With DFT-r2SCAN, we obtain for monoclinic SrBi2Se4 (P21/m) (treated as non-magnetic) a theoretical minimum direct energy gap of 1.12 eV.
With r2SCAN+rVV10, we obtain for monoclinic Zn3NiTe5 (Pm) a net spin moment of 0.00 μB/atom.
With PBEsol+DMFT at 600 K, paramagnetic, we obtain for Cs3MnI5 (I4/mcm) (double counting: following, kelvin: 600) a charge gap of the paramagnetic DMFT solution of 4.6 eV, a DMFT long-time local moment along one axis in the paramagnetic state, maximum over sites of 4.80 μB and a maximum DMFT instantaneous local moment √⟨m_z²⟩ of 4.84 μB.
Calculations on monoclinic ScHf3N5 (Cm) (treated as non-magnetic) with DFT-r2SCAN yield a theoretical band gap of 1.71 eV.
Calculations on HgThMoSe6 (P-62c) with r2SCAN+rVV10 yield a net spin moment of 0.00 μB/atom.
With TASK, we obtain for monoclinic ordered GeSe0.5S0.5 (P21/m) a theoretical difference between the minimum direct gap and the fundamental gap with the TASK functional of 0.46 eV.
Calculations on CuTi2Te4 (Fd-3m) with DFT-r2SCAN yield a G-modulus of 25 GPa and a Young's modulus E of 65 GPa.
Calculations on CaTiP2O6 (P1) with r2SCAN+U yield a maximum local magnetic moment of 0.62 μB, a magnetic polarization J of 0.00 T and an E(lowest non-FM order) − E(FM) of -4 meV per magnetic atom.
With DFT-r2SCAN, we obtain for tetragonal MnAl2Si (P42/mnm) a heat of formation of -0.16 eV per atom.
With DFT-r2SCAN, we obtain for a trigonal NiPd4(01-11) slab (P-3m1) an electron work function of 5.03 eV.
Calculations on a tetragonal VCo4(121) slab (I4/m) with DFT-r2SCAN yield an electron work function of 4.82 eV.
With r2SCAN+rVV10, we obtain for monoclinic VSnAs2 (P21) a theoretical band gap of 0.00 eV.
Calculations on trigonal ordered Hg0.4Cd0.6Se (P3m1) with r2SCAN+rVV10 yield an atomic volume of 28.6 Å³/atom.
With r2SCAN+U, we obtain for trigonal LiBa4MnWTeO12 (P3m1) a heat of formation of -2.59 eV per atom.
Calculations on monoclinic Cu2Te (C2/m) (treated as non-magnetic) with r2SCAN+rVV10 yield a theoretical band gap of 0.00 eV. Experiment gives Cu2Te (phase not stated) an optical gap of 1.08 eV.
With DFT-r2SCAN, we obtain for In2Sn3Si2 (Cmc21) an atomic volume of 27.3 Å³/atom.
Calculations on Pa2GeS (R-3m) with DFT-r2SCAN yield a heat of formation of -1.16 eV per atom.
Calculations on YBO3 (Pm-3m) with DFT-r2SCAN yield a heat of formation of -2.48 eV per atom.
With r2SCAN+rVV10, we obtain for rhombohedral AlZrMoS5 (R3m) a net spin moment of 0.00 μB/atom.
Calculations on anti-Th3P4-type La4Sb3 with r2SCAN+rVV10 yield a heat of formation of -1.34 eV per atom. In the lab, it shows a formation enthalpy of -832.1 kJ/mol (300 K, direct-reaction isoperibol calorimetry).
Calculations on cubic Ti3FeCo2N (Fd-3m) with DFT-r2SCAN yield a maximum local magnetic moment of 2.75 μB, a magnetic polarization J of 0.59 T, an abs(P(E_F)) of 18 % and an E(lowest non-FM order) − E(FM) of 149 meV per magnetic atom.
With r2SCAN+rVV10, we obtain for orthorhombic NbCo2CdP3 (Pmm2) an atomic volume of 15.4 Å³/atom.
With DFT-r2SCAN, we obtain for NbRuIn2Sn3 (Cm) a net spin moment of 0.00 μB/atom.
With r2SCAN+U, we obtain for YMo3(BO3)4 (R32) (remark: the magnetic order is undecided) a net spin moment of 0.00 μB/atom.